Simulation summary

Ag2O [P42/nnm, no. 134], platinum on the silver site (PtAg), -0.8% (001) epitaxial strain, dopant fraction 1/16 | mBJ (remark: doubtful) | total spin magnetic moment of the cell: 0.931 Bohr magnetons
SnInAu(10-11) [R-3m, no. 166], film 8.0 angstroms in thickness | PBE+D3 | electronic DOS in a window of about ±0.2 eV centered on the Fermi energy: 0.345 states/eV per atom
ZnCaCs2Br6 [Fm-3m, no. 225] | PBE | mean atomic volume: 34.4 Å3/atom
cubic double perovskite NbYBa2O6 | PBE | lattice parameter a: 8.508 Å; vs expt.: a = 8.432 Å (diffraction)
LaSO [Cmce, no. 64] | PBEsol+D3(BJ) | calculated VBM–CBM gap: 1.42 eV; vs expt.: band gap 2.56 eV (powder, diffuse reflectance)
SbTaS2Se2 [P-6m2, no. 187] | PBE+D3(BJ) | lattice parameter a: 3.488 Å | length of lattice vector c: 12.42 Å
GeSb2SeTe3 [R3m, no. 160], two-dimensional structure, 1 ML | r2SCAN+rVV10 (remark: doubtful) | E_vac − E_CBM: 4.91 eV
PbCl2, two-dimensional structure | r²SCAN | valence band maximum below the vacuum level: 7.59 eV
FeCo3PtNi3 [P-4m2], Al substituting for Co (next to 4 Co, 4 Ni and 4 Pt), 1 in 12 | PBEsol | lattice parameter a: 3.576 Å | length of lattice vector c: 7.010 Å | mean dopant–neighbour distance over the 12 closest atoms: 2.569 Å | ΔV/V (per-atom volumes): 0.592 %
MgO, (110)-oriented film, ~10 Å thick, outermost Mg replaced by Ni | PBE | mean nearest-neighbor separation: 2.057 Å | geometric thickness (center to center of the outermost atoms): 8.876 Å | nearest-neighbor distance between a substituted site and the rest of the film: 2.022 Å
cubic RbCdF3 [Pm-3m], neutral Cd vacancy, 40-atom cell, from the pure elements | PBEsol (remark: doubtful: it includes the strain energy of another functional's geometry) | ΔEf: 6.45 eV
Ga3InTe2Se2 [P3m1, no. 156], lead on the gallium site (PbGa) (site 2 of 3), 1 of 12 replaced | PBE+D3(BJ) (remark: doubtful: the moment doesn't fit the electron count, so bands are partly filled on this k-mesh) | total spin magnetic moment of the cell: 0.556 Bohr magnetons | maximum spin magnetic moment on a single atom: 0.070 Bohr magnetons